Computed values

α-AlF3 in R-3c, neutral F interstitial, 32-atom cell, Al-rich by SevenNet-l3i5 (machine-learned potential) → formation energy 6.24 eV
GeSi5 in Imm2 by optB88-vdW (remark: doubtful: it includes the strain energy of another functional's geometry) → formation energy 0.01 eV per atom
sodium ytterbium sulfide NaYbS2 in R-3m, (11-20) surface, thickness t = 3.9 Å by DFT (PBE) (remark: 4f levels left out) → computed smallest direct gap 3.047 eV
InSbSTe2 in R3m, 2D slab, 1 ML by PBE+D3 → computed smallest direct gap 0.878 eV
ZrO2 in P42/nmc, neutral Zr vacancy, 24-atom cell by PBE0@PBE → computed widest gap near the Fermi level 2.975 eV, computed gap between filled and empty levels 2.653 eV, net spin moment of the cell 4 μB, largest spin moment on one atom 0.440 μB [measured: undoped ZrO2 (tetragonal, P42/nmc): band gap 5.8 eV]
cobalt nickel antimonide Co3Ni3Sb2 in P4mm, substitutional Cu impurity at the Ni site (next to 4 Co, 4 Ni and 4 Sb), dopant: Cu, 16.7% by DFT (PBEsol) (remark: doubtful: the average over energy may be far from the value at the Fermi level itself, and can even change the other way) → spin polarisation near the Fermi level -11.84 %
Al3P2As in Pmn21, (100) surface, thickness t = 5.9 Å by HSE06@PBE → ionization potential 5.92 eV
MoRuAl4 intermetallic in Cmmm by r2SCAN+rVV10 → density of states within about 0.4 eV of the Fermi level 0.810 states/eV per atom
LiPd2Cu intermetallic in Fm-3m, (110) surface, thickness t = 8.5 Å by DFT (PBEsol) (remark: doubtful) → density of states within about 0.2 eV of the Fermi level 0.548 states/eV per atom
tetragonal YOCl in P4/nmm by MACE-MPA-0 (machine-learned potential) → volume 16.9 Å³ per atom [measured: volume 16.75 Å³/atom (diffraction)]
KLi2PS4 in I-42m, (100) surface, thickness t = 16.3 Å by DFT (PBE) → surface energy 0.25 J/m²
calcite-type GaBO3 in R-3c, neutral Ga-on-B antisite, 40-atom cell, from the pure elements by DFT (PBE) → formation energy 3.29 eV